First-principles data

Crystal & Symmetry & Case & Method & Computed band gap [eV] & experiment \\
\hline
Ba2SrCa7Cd2 & I4mm & - & DFT-r2SCAN & 0.0 & - \\
N1 Nd3 Sr1 & Pm-3m, cubic & - & PBEsol+U+SOC & 0.0 & - \\
W4S3Se5 & P3m1 & - & rVV10 & 0.5 & - \\
Ag1 Cd2 In1 S4 & Cm, monoclinic & - & SCAN0 & 2.1 & - \\
Cd1 S2 Se1 Te1 Zn3 & Amm2, orthorhombic & - & evGW0@PBEsol & 1.8 & - \\
CaAu2GaGe & I4mm & on the lattice of CaRh2GaGe & DFT-r2SCAN & 0.0 & - \\
Hf2 Mo1 N2 Ti1 & Amm2, orthorhombic & - & DFT-r2SCAN & 0.0 & - \\
thortveitite (scandium disilicate) & C2/m, monoclinic & under uniaxial strain of +0.5% in the [001] direction & B1WC & 6.1 & - \\
Lu1 Mo1 N3 & Ama2, orthorhombic & - & DFT-r2SCAN & 1.2 & - \\
Ge2 La1 Ni1 Sn1 & I4mm, tetragonal & - & DFT-HSE06 & 0.0 & - \\
Hf1 Se2 Te2 Ti1 & P2/m, monoclinic & under uniaxial strain of -1% in the [010] direction & r2SCAN-L & 0.0 & - \\
As1 Ba1 Co2 Sb1 & I4mm, tetragonal & - & DFT-PBEsol & 0.0 & - \\
NaGaH4 & F-43m & - & HISS & 6.1 & - \\
Pb1 Y1 Zr1 & P4/nmm, tetragonal & - & HSE12s & 0.0 & - \\
Mo1 Se8 W3 & P-6m2, hexagonal & - & DFT-HSE06 & 1.4 & - \\
gold(III) phosphate (AuPO4) & I-4, tetragonal & in the AuAsO4 lattice & HLE16 & 0.9 & - \\
cassiterite (stannic oxide) & - & - & M08-SO & 6.2 & band gap 3.5 eV (n-type electrode) \\
Ag1 Ca2 Sn1 & Fm-3m, cubic & - & TPSS & 0.0 & - \\
Hf1 O6 Si1 Sn2 & R3, rhombohedral & -3% isotropic strain within the (0001) plane & DFT-HSE06 & 2.5 & - \\
Mg1 O6 Zn5 & P-3m1, trigonal & under uniaxial strain of +0.5% in the [0001] direction & B3LYP & 3.5 & - \\
Al3 C2 Ga1 O2 & Fmm2, orthorhombic & under uniaxial strain of -0.8% in the [010] direction & DFT (LDA) & 0.9 & - \\
Bi2 Ge1 Sn1 Te5 & R3m, rhombohedral & - & r2SCAN0 & 0.9 & - \\
Ba2SSe & P4/mmm & - & DFT-HSE06 & 3.0 & - \\
SbTe5 & P2/m & +1% biaxial strain in the (001) plane & HSEsol & 0.0 & - \\
ilmenite-type LiNbO3 & R-3 & -1% biaxial strain in the (11-20) plane & DFT (LDA) & 4.0 & unstrained LiNbO3 (trigonal, R3c): band gap 4.0 eV \\
Heusler YPd2Sn & - & at a pressure of 10 GPa & HSEsol & 0.0 & YPd2Sn (Fm-3m) at ambient pressure: band gap 0 eV (a metal, no gap) \\
Ba2 O6 Sn1 Zr1 & Fm-3m, cubic & at a pressure of 4 GPa & DFT-r2SCAN & 5.1 & BaZr0.5Sn0.5O3 (alloy, Pm-3m) at ambient pressure: band gap 4.2 eV (UV-vis diffuse reflectance at room temperature) \\
As2 Mg1 & Pna2_1, orthorhombic & - & DFT-HSE06 & 1.8 & - \\
hexagonal GeSb4Te7 & P-3m1 & +0.8% uniaxial strain along [1-100] & DFT-HSE06 & 0.5 & GeSb4Te7 (amorphous): optical gap 0.5 eV (film, optical transmission) \\
CuIn2SnBi & P3m1 & on the lattice of AuIn2SnBi & OFR2 & 0.0 & - \\
Ca1 La7 Zn2 & Amm2, orthorhombic & - & DFT-PBEsol & 0.0 & - \\
Pd1 Zn2 Zr3 & P4mm, tetragonal & - & DFT-HSE06 & 0.0 & - \\